Computed values

With r2SCAN+D3(BJ), we obtain for HfIn2O6Zn (R3) (remark: without LO-TO splitting) a top optical phonon of 677 cm⁻¹. Calculations on Cs2NaAlF6 (Fm-3m) with GAM (remark: without LO-TO splitting) yield a top optical phonon of 488 cm⁻¹. With PBEsol, we obtain for AuPd (I4_1/amd) (remark: without LO-TO splitting) a top optical phonon of 191 cm⁻¹. With PBEsol, we obtain for Ti2VSi3 (Amm2) (-0.8% biaxial strain in the (100) plane) (remark: without LO-TO splitting) a top optical phonon of 413 cm⁻¹. Calculations on AlC2Ta3 MAX phase (+0.5% [0001] uniaxial strain) with PET-OMAD-S (machine-learned potential) (remark: without LO-TO splitting) yield a top optical phonon of 654 cm⁻¹. Calculations on LuAl2Si2 (P-3m1) (+0.8% biaxial strain in the (0001) plane) with HSE06 (remark: without LO-TO splitting) yield a top optical phonon of 382 cm⁻¹. Calculations on Mo2S5SeTa (P3m1) with r2SCAN+D3(BJ) (remark: without LO-TO splitting) yield a top optical phonon of 458 cm⁻¹. Calculations on InSr4Zn (P4/mmm) (-1.2% [001] uniaxial strain) with PBEsol (remark: without LO-TO splitting) yield a top optical phonon of 115 cm⁻¹. Calculations on AsAuK2 (Cmcm) with HSE06 (remark: without LO-TO splitting) yield a top optical phonon of 211 cm⁻¹. With r2SCAN, we obtain for zinc-blende GaN (F-43m) (remark: without LO-TO splitting) a top optical phonon of 546 cm⁻¹. Experimentally, GaN (F-43m) has a highest zone-centre phonon of 552 cm⁻¹. Calculations on ordered Mg0.5Zn0.5BeS2 (P-42m) with SevenNet-0 (machine-learned potential) (remark: without LO-TO splitting) yield a top optical phonon of 526 cm⁻¹. Calculations on AgNa2NbO4 (I-42m) with MACE-MPA-0 (machine-learned potential) (remark: without LO-TO splitting) yield a top optical phonon of 755 cm⁻¹. With PBEsol, we obtain for LaRu2Zn3 (P6/mmm) (remark: without LO-TO splitting) a top optical phonon of 261 cm⁻¹. With HSE06, we obtain for L21 Cu2InSc (remark: without LO-TO splitting) a top optical phonon of 233 cm⁻¹. With rVV10, we obtain for TlSiS3 (P-31m) (+1.5% biaxial strain in the (0001) plane, other dimensions held) (remark: without LO-TO splitting) a top optical phonon of 476 cm⁻¹. With SevenNet-l3i5 (machine-learned potential), we obtain for Se2Zr (Pnma) (remark: without LO-TO splitting) a top optical phonon of 239 cm⁻¹.